- tantalum iron silver oxide (TaFeAgO6) (#149): PBEsol average volume per atom 11.2 Å³/atom
- Sc-Co compound Sc5Co (#12), -0.5% biaxial strain in the (001) plane: PET-OMat-S (machine-learned potential) average volume per atom 21.5 Å³/atom
- PbCd4S3Se2 (#12): PET-OMAD-S (machine-learned potential) average volume per atom 21.9 Å³/atom
- MgHg5SeTe5 (#156), -0.75% uniaxial strain along [1-100]: LAK average volume per atom 36.0 Å³/atom
- wurtzite zinc(II) sulfide: LDA average volume per atom 18.5 Å³/atom [lab value: volume 19.81 Å³/atom (diffraction)]
- Al4As3Sb (#121): r2SCAN average volume per atom 24.4 Å³/atom
- Ca-Ag-Ga compound Ca3Ag2Ga (#123), +1% biaxial strain in the (100) plane: PET-MAD-S 1.6 (machine-learned potential) average volume per atom 24.9 Å³/atom
- Bi2CN2O2 (#164): HSE06 average volume per atom 15.6 Å³/atom